DFT results

formula & space group & case & functional & remark & result & observed \\
\hline
AlGa$_{2}$InO$_{6}$ & R3 & - & HSE06@PBE & - & calculated electronic band gap 4.05 eV & - \\
β-GaSe & P6$_{3}$/mmc & +1.2% isotropic strain within the (0001) plane & PBE+D3(BJ) & - & volume per atom 25.1 Å³/atom & unstrained GaSe (P63/mmc): volume 24.13 Å³/atom (diffraction) \\
AlCu$_{2}$GaO$_{4}$ & P$\bar{3}$m1 & - & optB86b-vdW & doubtful & hole effective mass (harmonic mean over directions) 7.180 m_0 & - \\
Al$_{8}$S$_{3}$Se$_{3}$Te$_{2}$ & Cm & - & PET-OMAD-S+D3(BJ) (machine-learned potential) & - & volume per atom 23.6 Å³/atom & - \\
GaS & - & sheet & hybrid DFT (HSE06) & - & calculated electronic band gap 3.29 eV & - \\
Ga$_{2}$InN$_{3}$ & P3m1 & uniaxial [1$\bar{1}$00] strain of +1.2% & GFN1-xTB (tight binding) & - & volume per atom 14.3 Å³/atom & - \\
O$_{3}$PbZr & Amm2 & uniaxial [010] strain of +2% & DFT-PBEsol & - & m$_{e}$* 0.33 m_0 & - \\
hcp Al & P63/mmc & - & DFT-PBEsol & - & electronic DOS in a window of about ±0.2 eV centered on the Fermi energy 0.427 states/eV per atom; Fermi-surface average of v$_{F}$ 14.66 10⁵ m/s & - \\
AsFe & P6$_{3}$/mmc & wurtzite input cell & PET-OMat-S (machine-learned potential) & not the ground state & volume per atom 17.8 Å³/atom & AsFe (Pnma): volume 13.81 Å³/atom (diffraction) \\
Al$_{2}$GaP$_{3}$ & P3m1 & -2.4% isotropic strain within the (0001) plane & DFT (r2SCAN) & - & hole effective mass (harmonic mean over directions) 0.312 m_0; strain energy per atom 15.59 meV/atom; ⟨σ$_{∥}$⟩ (tension positive) -5.260 GPa & - \\
ordered W$_{0.5}$Mo$_{0.5}$Se$_{2}$ & Pmmn & uniaxial [010] strain of +1% & r2SCAN+D3(BJ)-ATM & - & volume per atom 21.0 Å³/atom & - \\
ordered Ge$_{0.125}$Si$_{0.875}$ & Cm & at 1.5 gigapascals & BLYP & - & calculated direct band gap 1.105 eV & - \\